First-principles data

Within rev-vdW-DF2, Reuss's bound, as under hydrostatic pressure, calcite-type CdCO3 is found to have a bulk modulus of 92 GPa. In the lab, it shows a bulk modulus of 98 GPa (powder, 295 K, X-ray P-V data to 7.3 GPa).
matlockite-type SrClF was studied in PBE0, where its bulk modulus equals 50 GPa. Measurements on SrClF (P4/nmm) find a bulk modulus of 61 GPa.
Within HSEsol, fluorite CdF2 (Fm-3m) is found to have a bulk modulus of 117 GPa. As measured, CdF2 (Fm-3m) has a bulk modulus of 105.4 GPa (fluorite, 295 K, adiabatic, ultrasonic pulse).
Within GGA-PBE, RuB2-type OsB2 is found to have a bulk modulus of 312 GPa. When it is measured, the bulk modulus is 365 GPa (X-ray diffraction under pressure).
Bi2Ge3O9 (P63/m) was studied in BEEF-vdW, where its bulk modulus equals 36 GPa.
Within AM05, ulexite (NaCaB5O6(OH)6·5H2O) is found to have a bulk modulus of 36 GPa.
Within revPBE, 3C-SiC is found to have a bulk modulus of 207 GPa. Experiment gives it a bulk modulus of 224 GPa (β (cubic)).
Within revPBE+D3, zinc-blende GaP (F-43m) is found to have a bulk modulus of 87 GPa. Experimentally, it has a bulk modulus of 88.7 GPa (zincblende).